DFT results

## Cr2O3F [Cc, no. 9]
r2SCAN+U results
cell volume per atom: 9.9 Å^3/atom

## KCuHf(CN2)3 [P63, no. 173]
r2SCANh results
cell volume per atom: 14.0 Å^3/atom

## Sr2NiH2O2 [I4/mmm, no. 139]
r2SCAN meta-GGA results
cell volume per atom: 12.0 Å^3/atom

## Tl2TeI6 [P21/c, no. 14]
r2SCAN meta-GGA results
cell volume per atom: 42.4 Å^3/atom
experimental value: volume = 40.12 Å³/atom (diffraction)

## FeTiSbO6 [R3, no. 146]
r2SCAN+U results
cell volume per atom: 11.5 Å^3/atom

## WCoSi [Ama2]
r2SCAN meta-GGA results
cell volume per atom: 12.0 Å^3/atom

## TiTaMoO6 [P-31m, no. 162]
r2SCAN+U results
cell volume per atom: 11.1 Å^3/atom

## BaAu4Ga4 [P4/mbm, no. 127], spin-unpolarized
r2SCAN meta-GGA results
cell volume per atom: 21.7 Å^3/atom

## MgThO3 [Pnma, no. 62], spin-unpolarized
r2SCAN+U results
cell volume per atom: 12.3 Å^3/atom

## vacancy-ordered double perovskite Rb2SnCl6 [Fm-3m]
GGA-PBE results
cell volume per atom: 31.7 Å^3/atom
experimental value: volume = 28.94 Å³/atom (diffraction)

## VRuBe2 [Fm-3m, no. 225]
r2SCAN meta-GGA results
cell volume per atom: 10.7 Å^3/atom

## NiTi2S4 [Cm, no. 8]
r2SCAN+rVV10 results
cell volume per atom: 16.9 Å^3/atom